DFT results

Calculations on RhPdAg4 (Pmmm, no. 47) with DFT (PBEsol) (remark: without LO-TO splitting) yield a highest zone-center phonon frequency of 201 cm-1.
With r2SCAN+rVV10, we obtain for K2CaMgAs2 (P-4m2, no. 115) a volume of 29.4 Å³/atom.
Calculations on Ge13C (I-4m2, no. 119) (+1% biaxial strain in the (001) plane) with DFT (r2SCAN) yield a lowest optical phonon at the zone centre (negative if imaginary) of 52.34 cm⁻¹.
Calculations on LaYPtPd (F-43m, no. 216) with DFT (PBEsol) yield a formation energy of -0.91 eV/atom.
Calculations on D022 TiAl3 with MACE-MPA-0 (machine-learned potential) yield a highest zone-centre vibration of the computed cell of 336.3 cm⁻¹.
Calculations on Ba4SSe3 (P4/mmm, no. 123) with PET-OMAD-S (machine-learned potential) yield a bulk modulus of 40 GPa.
Calculations on alpha-SnS (Pnma, no. 62) (at 2 GPa) with DFT (PBEsol) yield a theoretical smallest direct gap of 0.477 eV. Measurements on SnS (alpha-SnS, orthorhombic Pnma) at ambient pressure find a smallest direct gap of 1.3 eV (single crystal, 300 K, spectroscopic ellipsometry).
With LDA+U+SOC, we obtain for K2MoOF5 (I4mm, no. 107) a net magnetic moment of 0.11 μB/atom.
Calculations on VCu2 (Immm, no. 71) with MACE-MPA-0 (machine-learned potential) yield a shear modulus (Hill average) of 56.00 GPa, a Young's modulus (Hill average) of 149.3 GPa, a Poisson's ratio (Hill average) of 0.334, a longitudinal speed of sound in a polycrystal of 5.327 km/s, a transverse speed of sound in a polycrystal of 2.662 km/s and an elastic Debye temperature of 383.4 K.
With vdW-DF2, we obtain for Na2SrSbH (P4/mmm) (remark: without LO-TO splitting) a highest zone-center phonon frequency of 720 cm-1.
Calculations on In3AlN3Sb (P3m1, no. 156) with HISS yield a lowest optical phonon at the zone centre (negative if imaginary) of 47.00 cm⁻¹.
With DFT (PBEsol), we obtain for In2Se5 (I4/m, no. 87) a lowest optical phonon at the zone centre (negative if imaginary) of 47.36 cm⁻¹, a mean electronic relative permittivity of 11.40, a mean linear thermal expansion coefficient at 300 K of 10.12 10⁻⁶/K, a thermal expansion coefficient across the c axis at 300 K of 10.09 10⁻⁶/K, a thermal expansion coefficient along the c axis at 300 K of 10.19 10⁻⁶/K and a mean Grüneisen parameter at 300 K of 0.455.